## BiO6Sc2Y (#164), 1:1 superlattice
DFT (PBE) results
E_form: -2.93 eV/atom

## CrSe2, 2D form
DFT (LDA) results
remark: doubtful: it includes the strain energy of another functional's geometry
E_form: -0.24 eV/atom

## AlAsInP (#6)
DFT (LDA) results
electron band mass: 0.11 m_0

## CdI2, 2D form, 180°-twisted bilayer with I directly above non-interfacial I
PBE+D3(BJ) results
ionisation energy: 6.25 eV

## BiSSbTe2, 2D form
hybrid DFT (HSE06) results
remark: doubtful
ionisation energy: 6.40 eV

## C4LaNi2Y (#25), 2:2 superlattice
DFT (PBEsol) results
mean density of states in a window of roughly ±0.4 eV centred on E_F: 0.389 states/eV per atom

## Pt3Sb (I4/mmm)
vdW-DF-C09 results
mean density of states in a window of roughly ±0.4 eV centred on E_F: 0.336 states/eV per atom

## Janus SSeSn
PBEsol+D3(BJ) results
bulk modulus K: 46 GPa

## HfZrS2SeTe (Cm), 1 + 1 superlattice
r²SCAN+D3(BJ) results
E_form: -1.57 eV/atom

## cubic O3SrZr (#221)
DFT (PBE) results
atomic volume: 14.5 A^3/atom
measured: O3SrZr (Pnma): volume 13.79 Å³/atom (diffraction)

## GeSiTiZr (#4), 2:2 superlattice
PET-OMat-S (machine-learned potential) results
bulk modulus K: 133 GPa

## AuCuPd (#10), 1:1 superlattice
DFT (r2SCAN) results
E_form: -0.07 eV/atom

## BiScSe2Te, 2D form, 2L, θ = 180°, Te aligned over a subsurface Se atom
DFT (LDA) results
remark: doubtful
electron affinity (EA): 4.02 eV

## α-Zr (#194)
revPBE results
calculated band-gap energy: 0.00 eV
measured: band gap 0 eV (a metal, no gap)

## PtSSe, 2D form, parallel bilayer, S-on-S stacking
PBE+D3(BJ) results
interlayer binding energy of the bilayer: 0.564 J/m2

## wurtzite AlAs
rev-vdW-DF2 results
G_H: 38.96 GPa
isotropic Young's modulus in the Voigt–Reuss–Hill (VRH) scheme: 98.02 GPa
elastic modulus C11: 125.0 GPa
elastic modulus C12: 45.51 GPa
elastic modulus C13: 30.65 GPa
elastic modulus C33: 144.1 GPa
measured: AlAs (F-43m): shear modulus 44 GPa, Young's modulus 116 GPa

## Mn3Sn2V3 (#187)
DFT (PBEsol) results
net magnetic moment μ: 0.45 Bohr magnetons per atom

## S2W, 2D form, bilayer, 180° twist, S on top of W
PBE+D3(BJ) results
calculated direct band gap: 1.880 eV

## cubic perovskite AlLaO3
DFT (PBEsol) results
atomic volume: 10.7 A^3/atom
measured: volume 11.11 Å³/atom (diffraction)

## HfSSe, 2D form, bilayer, 0° twist, S atop Se
DFT (LDA) results
remark: doubtful
electron affinity (EA): 5.45 eV

## C2HfSi (#186)
rev-vdW-DF2 results
calculated band-gap energy: 1.00 eV

## C2TiVW2 (#6)
DFT (PBE) results
mean density of states in a window of roughly ±0.4 eV centred on E_F: 0.444 states/eV per atom

## GaSe, sheet
PBE+D3(BJ) results
E_form: -0.51 eV/atom

## CdMgS4Zn2 (#156)
DFT (PBEsol) results
atomic volume: 21.4 A^3/atom